Computed values

Compound  Space group  System  measured  Method  Remark  Result
orthorhombic InGa3P2Sb2  Cmm2  ε_[100] = -1.5%, uniaxial  -  PET-OMat-S (machine-learned potential)  -  volume 26.5 Å³ per atom
rhombohedral TaVS2Se2  R3m  with the lattice vectors of TaMoS2Se2  -  optB88-vdW  -  density of states within about 0.2 eV of the Fermi level 0.649 states/eV per atom; spin polarisation near the Fermi level -24.75 %; largest spin moment on one atom 0.912 μB
trigonal BaSiV2O8  P-3m1  -  -  CHGNet 0.3.0 (machine-learned potential)  -  volume 15.2 Å³ per atom
triclinic Ag2InAlS2TeSe  P1  -  -  HSE06 hybrid DFT  doubtful: it includes the strain energy of another functional's geometry  formation energy -0.61 eV per atom
tetragonal MnCo2Al3  P4/mmm  -  -  SevenNet-l3i5 (machine-learned potential)  -  formation energy -0.53 eV per atom
Ti2P2O9  P21/c  -1.6% uniaxial strain along [010]  unstrained Ti2P2O9 (P-1): volume 14.88 Å³/atom (diffraction)  DFT (PBEsol)  -  volume 15.2 Å³ per atom
monoclinic Sc2IrNi2Pt  C2/c  -  -  HSE06 hybrid DFT  -  density of states within about 0.4 eV of the Fermi level 0.605 states/eV per atom
HfZrNb2Ga2  I4mm  -  -  DFT-LDA  doubtful: it includes the strain energy of another functional's geometry  energy relative to the P4/mmm order -0.015 meV/atom
tetragonal CBrN  I4mm  -  -  AFQMC  -  cohesive energy 4.086 eV/atom
MnS  Cmc21  -  -  LAK  -  magnetic moment 0.00 μB per atom
orthorhombic Sr4AgCu3  Pmm2  -  -  r2SCAN meta-GGA  -  density 4.621 g/cm³; mean distance to the nearest neighbour 2.895 Å; lattice constant a 4.454 Å; lattice constant b 4.505 Å; lattice constant c 11.62 Å; mean distance from the Ag site to its 2 nearest neighbours 2.676 Å
rhombohedral CoPd  R-3m  under 6 GPa  CoPd (phase not stated) at ambient pressure: saturation moment per atom 1.16 μB  MN15-L  -  magnetic moment 1.12 μB per atom
Ca2InAgTe4  P2/m  -  -  MS2  -  density of states within about 0.2 eV of the Fermi level 0.220 states/eV per atom
Fe2Ir2Pd3  R3m  -  -  HSEsol  -  computed band gap 0.00 eV
orthorhombic AISe  Imma  -  AgInSe2 (I-42d): volume 27.27 Å³/atom (diffraction)  PET-MAD-S 1.6 (machine-learned potential)  -  volume 22.4 Å³ per atom
trigonal AgNi8CuSn2  P3m1  -  -  HISS  -  computed band gap 0.00 eV
TlCoCl3  P63/mmc  spins up-up-down-down  -  MS-B86bl  -  magnetic moment 0.00 μB per atom
hexagonal Sc2AsTe  P6_3/mmc  -  -  HSE12  -  density of states within about 0.2 eV of the Fermi level 0.398 states/eV per atom
tetragonal Ti5WPt4  P4/mmm  -  -  MACE-MPA-0 (machine-learned potential)  -  bulk modulus 180 GPa
cubic Hf3TiO8  Pm-3m  -  -  rev-vdW-DF2  -  bulk modulus 258 GPa
tetragonal CaRuC  P4/nmm  under 3 GPa  -  HSE06 hybrid DFT  -  volume 18.1 Å³ per atom
Sr4Ni3Sb  Pmm2  -  -  DFT (PBEsol)  -  volume 26.9 Å³ per atom
tetragonal CrAu4  I4/m  parallel spin alignment  CrAu4 (Au4X structure, I4/m): ordered moment 3.2 μB (for Cr, literature magnetic measurement)  OFR2  -  density of states within about 0.4 eV of the Fermi level 0.537 states/eV per atom; spin polarisation near the Fermi level 43.48 %; largest spin moment on one atom 3.643 μB
tetragonal Zr4Ti4Ag3Hg  I4mm  -  -  HSE06 hybrid DFT  -  formation energy -0.08 eV per atom
trigonal Sc2CI2  P-3m1  biaxially strained by -0.5% in the (0001) plane  -  DFT-LDA  -  computed band gap 0.00 eV
monoclinic NiAg5In4  C2/m  biaxially strained by +1.2% in the (001) plane  -  HSE06 hybrid DFT  -  computed band gap 0.00 eV
rhombohedral Ti2Zn3Rh3  R-3m  -  -  r2SCAN meta-GGA  -  lattice constant a 5.529 Å; lattice constant c 12.83 Å; density 8.808 g/cm³; mean distance to the nearest neighbour 2.668 Å
rhombohedral CdPb2Br6  R-3m  -  -  rev-vdW-DF2  doubtful: it includes the strain energy of another functional's geometry  formation energy -1.11 eV per atom
trigonal Ta3Mn8Hg  P3m1  -  -  MACE-MPA-0 (machine-learned potential)  -  bulk modulus 194 GPa
orthorhombic Mg5TeSe4  Immm  biaxially strained by +2% in the (100) plane  -  HSE06 hybrid DFT  -  volume 22.1 Å³ per atom
trigonal TaMoCN  P3m1  -  -  HSE06 hybrid DFT  doubtful: it includes the strain energy of another functional's geometry  formation energy -0.47 eV per atom
cubic Zr4Cu3Ni5Sn4  P-43m  -  -  optB88-vdW  doubtful: it includes the strain energy of another functional's geometry  formation energy -0.41 eV per atom